Simulation summary

Crystal & Space group & System & Method & Remark & Electron work function [eV] & measured \\
\hline
δ-titanium(III) nitride & - & (110) surface plane, 7.5-Å-thick slab & BLYP & - & 2.92 & TiN (Fm-3m): work function 4.7 eV \\
monoclinic Mo1 Re1 S8 Ta2 & Cm & 2D sheet, 1 monolayer & vdW-DF & - & 5.65 & - \\
Pd2 Si2 Th1 & - & (100) thin film, approximately 10 Å thick, with Fe on the outermost Pd sites & LDA & - & 4.47 & - \\
Mo2N & R-3m & (11-20) surface, 7.2 Å film & RPBE & - & 3.59 & Mo2N (phase not stated): work function 5.33 eV \\
ferrite (elemental iron) & - & (001) surface plane, 5.7-Å-thick slab & PBEsol & - & 3.54 & work function 4.4 eV ((001) face, approximate value) \\
ZrSi (zirconium monosilicide) & - & (010) thin film, approximately 10 Å thick, with Pd on the outermost Zr sites & PBE & - & 4.96 & - \\
Mg6SiSnGe & Imm2 & (100) surface, 6.9 Å film & PBE & - & 4.09 & - \\
orthorhombic Mo1 Si6 W2 & Immm & (001) surface plane, 9.7-Å-thick slab & PBE & - & 4.89 & - \\
hexagonal S1 Te1 W1 & P6_3mc & 2D sheet, 4-layer & r²SCAN & doubtful & 3.12 & - \\
cubic cobalt diselenide & Pa-3 & (001) surface plane, 8.8-Å-thick slab & r²SCAN & doubtful & 4.70 & - \\
tetragonal Os2 Si2 Th1 & I4/mmm & (100) surface plane, 6.3-Å-thick slab & PBEsol & - & 4.36 & - \\
hexagonal TaTe2 (tantalum(IV) telluride) & P6_3/mmc & 2D sheet, 5-layer & PBE+D3(BJ) & - & 5.02 & - \\
monoclinic ordered Hf0.5Zr0.5SeTe & P2/m & 2D sheet, 1 monolayer & r²SCAN & - & 5.00 & - \\
4H-NbSe2 & P-6m2 & sheet, 2 layers & LDA & - & 5.92 & NbSe2 (P63/mmc): work function 5.9 eV \\
tetragonal C3 Hf2 Ti1 & I4/mmm & (110) surface plane, 4.5-Å-thick slab & r²SCAN & - & 3.22 & - \\
MgBi & - & (11-20) film, about 9 Å thick, with Cd for the outermost Mg & PBEsol & - & 3.87 & - \\
monoclinic Al1 B3 Cr1 & Cm & (010) surface plane, 7.3-Å-thick slab & PBEsol & doubtful & 4.42 & - \\
orthorhombic palladium monosilicide & - & (010) surface plane, 3.5-Å-thick slab & PBE & - & 4.53 & - \\
trigonal Al3 Cu1 Pt1 & P3m1 & (11-20) surface plane, 8.5-Å-thick slab & LDA & - & 4.67 & - \\
marcasite-type nickel diantimonide & - & (010) surface plane, 12.7-Å-thick slab & r²SCAN & - & 4.65 & - \\
Au2 Cu1 Pt3 & - & (100) thin film, slab thickness of about 9 Å, indexed in the ordered cell, Au atoms nearest the surface replaced with Ni & revPBE & - & 4.43 & - \\
orthorhombic O4 Ta1 W1 & Cmmm & (010) surface plane, 14.2-Å-thick slab & PBE & - & 4.88 & - \\
orthorhombic Ge4 Nb1 Ti1 & Amm2 & (010) surface plane, 7.4-Å-thick slab & PBE & - & 4.47 & - \\
ScHfRu2 & P4/mmm & (110) surface, 9.1 Å film & PBEsol & - & 4.37 & - \\
orthorhombic Al3 Ni2 Pt1 & Cmmm & (100) surface plane, 6.2-Å-thick slab & PBEsol & - & 4.83 & - \\
monoclinic Bi1 S4 Ta1 & Cm & 2D sheet, 4-layer & r²SCAN & - & 6.31 & - \\
tetragonal In2 Pd1 & I4/mmm & (010) surface plane, 7.3-Å-thick slab & PBEsol & - & 4.44 & - \\
VSe2 (vanadium(IV) selenide) & - & 2D sheet & r²SCAN & - & 5.14 & - \\
CoAgAl2 & P4/mmm & (110) surface, 8.0 Å film & PBEsol & - & 4.80 & - \\
Co1 Pt1 & - & (001) thin film, thickness ≈ 9 Å, indexed as {10-10} in the underlying hexagonal cell, Fe substituted for the outermost Pt & PBE & - & 4.75 & - \\
B20 nickel monosilicide & - & (001) surface plane, 4.5-Å-thick slab & PBE & - & 4.69 & NiSi (Pnma): work function 4.84 eV (approximate value) \\
cubic PdSe2 (palladium diselenide) & Pa-3 & (010) surface plane, 9.4-Å-thick slab & optB86b-vdW & - & 5.02 & PdSe2 (puckered pentagonal layered, Pbca): work function 4.88 eV (film, 20 layers, Kelvin probe force microscopy) \\